## trigonal GaBAs$_2$ (#156), (11$\bar{2}$0) surface plane, 7.3 Å slab
PBEsol+D3(BJ) results
electron affinity χ: 4.06 eV

## fluorite-type Sn$_2$Pt, W substituting for Pt, substituted fraction x = 1/8
DFT-r2SCAN results
unit-cell edge length a: 6.473 Å
average distance from the impurity site to the 8 nearest atoms: 2.784 Å
relative change in volume per atom: -0.378 %

## trigonal Hf$_3$S$_5$Te (#156), Bi substituting for Te, substituted fraction x = 1/4
MACE-MPA-0 (machine-learned potential) results
remark: doubtful: it includes the strain energy of another functional's geometry
substitutional energy: 1.07 eV

## SrAuSbTe3 (P21/m)
DFT-PBEsol results
Θ$_D$ (elastic): 164.8 K

## rhombohedral Co$_3$PdNi intermetallic (#160), Fe substituting for Co (next to 9 Co and 3 Ni), 16.7% Fe-doped
rev-vdW-DF2 results
remark: doubtful: differences from other cells or methods may come from unequal k-meshes, smearings or other settings
cell spin magnetic moment: 12.7 Bohr magnetons

## chalcopyrite silver aluminium telluride, vanadium substituting for Ag, substituted fraction x = 1/8
r2SCAN+D3(BJ)-ATM results
cell spin magnetic moment: 4 Bohr magnetons
maximum local spin moment: 3.116 Bohr magnetons

## YPt2GaSi (P4/nmm), (100) surface, 8.3 Å film
BEEF-vdW results
density of states within about 0.2 eV of the Fermi energy: 0.493 states/eV per atom

## Ir2CoAl3 (P4/mmm), neutral Co-on-Ir antisite, 24-atom cell
DFT-r2SCAN results
avg. 1NN radial relaxation around the defect (+ outward, − inward): -0.026 Å
largest displacement of a host atom: 0.051 Å

## rhombohedral ordered Mg$_{0.25}$Cd$_{0.25}$Zn$_{0.5}$Te (#160)
DFT-PBEsol results
B$_0$: 43 GPa

## trigonal Zn$_2$HgSe$_2$Te (#156), (11$\bar{2}$0) surface plane, 4.2 Å slab
BLYP+D3 results
remark: doubtful: it includes the strain energy of another functional's geometry
γ$_{surf}$: 0.42 J/m^2

## tetragonal RhNi$_4$ intermetallic (#87)
DFT-r2SCAN results
remark: doubtful: the average over energy may be far from the value at the Fermi level itself, and can even change the other way
density of states within about 0.4 eV of the Fermi energy: 1.076 states/eV per atom

## SnSiO4 (Cmmm), (010) surface, 9.7 Å film
HSE06@PBE results
electron affinity χ: 5.10 eV

## tetragonal ordered CsMg$_{0.5}$Cd$_{0.5}$Sb (#115)
DFT (LDA) results
average volume per atom: 33.5 A^3/atom

## GeSbF5 (P1), Bi substituting for Sb (site 1 of 2), 1 in 4
r2SCAN+D3(BJ) results
remark: doubtful: it includes the strain energy of another functional's geometry
substitutional energy: -0.48 eV

## tetragonal LaY$_4$Al$_5$ intermetallic (#123), neutral Y on the Al site (14-fold site), supercell of 40 atoms
DFT-r2SCAN results
avg. 1NN radial relaxation around the defect (+ outward, − inward): 0.053 Å
largest displacement of a host atom: 0.232 Å

## trigonal Ti$_3$InS$_6$ (titanium indium sulfide) (#164), O substituting for S (site 1 of 3), substituted fraction x = 1/24
DFT-HSE06 results
remark: doubtful: it includes the strain energy of another functional's geometry
substitutional energy: -1.93 eV

## orthorhombic SrV$_3$O$_7$ (strontium vanadium oxide) (#59), In substituting for vanadium (10-fold site), substituted fraction x = 1/12
r2SCAN+rVV10 results
substitutional energy: 4.00 eV

## Li2HgSnTe4 (I-42m), Sb substituting for Sn, 1 in 4
DFT (LDA) results
calculated energy gap between occupied and unoccupied states: 0.000 eV

## rhombohedral Ti$_2$Mo$_3$ intermetallic (#166), (11$\bar{2}$0) surface plane, 13.2 Å slab
DFT (LDA) results
work function Φ: 4.97 eV

## monoclinic AuPS$_2$ (#6)
rev-vdW-DF2 results
CBM effective mass: 0.35 m₀

## La4AsTe3 (R-3m), neutral La vacancy (next to 3 As and 3 Te), 32-atom cell, from the pure elements
DFT-r2SCAN results
energy of formation: 3.11 eV

## Sn2F3Cl (P213), S substituting for Cl, 1 in 4
DFT-PBEsol results
remark: doubtful
cell spin magnetic moment: 0.360 Bohr magnetons
maximum local spin moment: 0.154 Bohr magnetons

## rhombohedral Pd$_2$CuSn$_4$ intermetallic (#166), (10$\bar{1}$1) surface plane, 3.7 Å slab
DFT-r2SCAN results
average nearest-neighbor distance: 2.648 Å
height difference between the highest and lowest nuclei in the film: 1.679 Å
smallest interatomic separation: 2.620 Å

## hexagonal Zr$_2$NiZn$_3$ intermetallic (#194), W substituting for Zr, substituted fraction x = 1/12
DFT-r2SCAN results
density of states within about 0.4 eV of the Fermi energy: 0.800 states/eV per atom

## dehydroxylated pyrophyllite (Al2Si4O11) (P-1), sheet, 2 layers
r2SCAN+rVV10 results
VBM depth below vacuum: 7.27 eV

## tetragonal Ir$_3$Ge (iridium germanide) (#140)
DFT-HSE06 results
remark: doubtful: it includes the strain energy of another functional's geometry
ΔH$_f$: -0.21 eV/atom

## tetragonal PdPt$_2$Al intermetallic (#123)
WC results
remark: doubtful: it includes the strain energy of another functional's geometry
mixing energy relative to Pt$_3$Al and Pd$_3$Al in the Pm$\bar{3}$m structure: -2.325 meV/atom

## 1T-hafnium diselenide (#164), Te substituting for Hf, 25% Te-doped
LDA (VWN) results
calculated widest gap in the density of states around E$_F$: 0.731 eV
calculated energy gap between occupied and unoccupied states: 0.731 eV
experimental value: undoped HfSe2 (P-3m1): band gap = 1.1 eV

## hexagonal Mg$_3$YSc$_3$ intermetallic (#176), (0001) surface plane, 13.1 Å slab
DFT-HSE06 results
density of states within about 0.2 eV of the Fermi energy: 1.244 states/eV per atom

## MnAu2Ag (I-4m2)
HSEsol results
density of states within about 0.2 eV of the Fermi energy: 0.285 states/eV per atom
near-E$_F$ spin polarization: -16.79 %
maximum local spin moment: 4.558 Bohr magnetons

## tetragonal YScPd$_2$ intermetallic (#123), (1 1 0) surface plane, 7.1 Å slab
DFT-r2SCAN results
work function Φ: 3.38 eV

## monoclinic Hf$_2$Zr$_3$TiN$_6$ (hafnium zirconium titanium nitride) (#12), vanadium substituting for Hf, substituted fraction x = 1/6
DFT-r2SCAN results
density of states within about 0.4 eV of the Fermi energy: 0.350 states/eV per atom
near-E$_F$ spin polarization: -3.79 %
maximum local spin moment: 1.800 Bohr magnetons